rhombohedral Li9P2N (R-3m, no. 166) (under biaxial strain of -1.5% in the (10-10) plane) was studied in PBEsol, where its theoretical minimum direct band gap equals 1.483 eV.
Experiment gives GaAl3N4 (alloy, P63mc) a band gap of 5.2 eV (film, doped, 295 K, photoluminescence). trigonal GaAl3N4 (P3m1, no. 156) was studied in HSE06@PBE, where its theoretical minimum direct band gap equals 4.707 eV.
Within HSE03, triclinic KMoS2 (P-1, no. 2) is found to have a theoretical minimum direct band gap of 1.292 eV.
In experiments on GaSe (R3m), the band gap is 2.1 eV (Photoluminescence). Within GW (G0W0 from PBE), gamma-gallium monoselenide is found to have a theoretical minimum direct band gap of 1.752 eV.